DFT results

Formula	Space group	Case	Functional	Remark	Computed bandgap [eV]	experiment
Mg2ZnO3	P-3m1	(10-10) surface, 10.3 Å film	PBEsol	-	0.0	-
rhombohedral Mg1 O2 Zn1	R3m	(11-20) surface plane, 9.7 Å thick film	HSE06@PBE	-	3.6	Mg0.5Zn0.5O (alloy): band gap = 4.5 eV (film, metastable solid solution)
cubic Ga1 Mo4 S8	F-43m	(001) surface plane, 9.7 Å thick film	LDA	-	0.0	-
hexagonal Ca1 Cl1 F1	P63/mmc	(11-20) surface plane, 7.9 Å thick film	HSE06@PBE	-	6.9	-
monoclinic Ge5 S1 Se2 Te2	Cm	(010) surface plane, 6.0 Å thick film	HSE06	doubtful: the cell's symmetry or starting geometry may have kept it from a lower structure	0.7	-
cubic Al1 N1	F-43m	(110) surface plane, 7.8 Å thick film	PBE	-	2.3	bulk Al1 N1 (zinc blende, F-43m): band gap = 5.34 eV (indirect)
monoclinic Ga5 In1 N6	Pm	-	TPSS	-	0.9	-
CuAu-ordered Ga2AsP	-	-	HSE06@PBE	-	1.6	Ga2AsP (alloy, F-43m): band gap = 2.0 eV (300 K)
zinc-blende SiGe	-	(110) surface plane, H-passivated thin film, t = 9.8 Å	WC	-	1.0	Si0.5Ge0.5 (alloy, amorphous): optical gap = 1.43 eV (film, hydrogenated a-Si,Ge:H, about 50 at.% Ge, magnetron sputtered, Tauc plot)
tetragonal C2 Ca1	I4/mmm	(001) surface plane, 15.8 Å thick film	PBEsol	-	1.3	-
scrutinyite-type SnO2	-	(001) surface plane, 7.9 Å thick film	HSE06@PBE	-	1.9	SnO2 (Pbcn): band gap = 3.74 eV (film, optical transmission)
hexagonal Mg1 Se2 Zn1	P63mc	(10-10) surface plane, 3.5 Å thick film	vdW-DF-cx	-	2.9	-
Ti2Sn2TeS3Se4	-	sheet	PBEsol	-	0.0	-
Ag2 Mg1	-	slab cut parallel to the (001) plane, ~10 Å slab cut parallel to {0001} of the hexagonal parent structure, with Sn occupying the outermost Ag sites	PBE	-	0.0	-
tetragonal O2 Zr1	P42/nmc	(100) surface plane, 5.4 Å thick film	PBEsol	-	2.6	bulk O2 Zr1 (tetragonal, P42/nmc): band gap = 5.8 eV
tetragonal Ga1 O6 Sr2 Ta1	I4/m	-	HSE03	-	5.4	-
rhombohedral Hf1 O3 Zn1	R3c	-	PBEsol	-	3.3	-
monoclinic Cd2 Cl6 Hg1	C2/m	2D sheet, 2L	HSE06@PBE	-	4.0	-
rhombohedral Br6 Sn1 Zn1	R3	2D sheet, 2L	HSE06@PBE	-	3.0	-
monoclinic S5 Se1	C2	-	optB88-vdW	-	1.4	-
monoclinic Hf1 Si2 Ti1	P21/m	(010) surface plane, 7.4 Å thick film	LDA	-	0.0	-
trigonal Cd1 Mg1 S1 Te1	P3m1	(11-20) surface plane, 4.3 Å thick film	PBEsol	-	2.7	-
InScGa2O6	R3	-	LDA	-	2.7	-
In3Al2GaSe3Te3	-	sheet	HSE06	-	1.3	-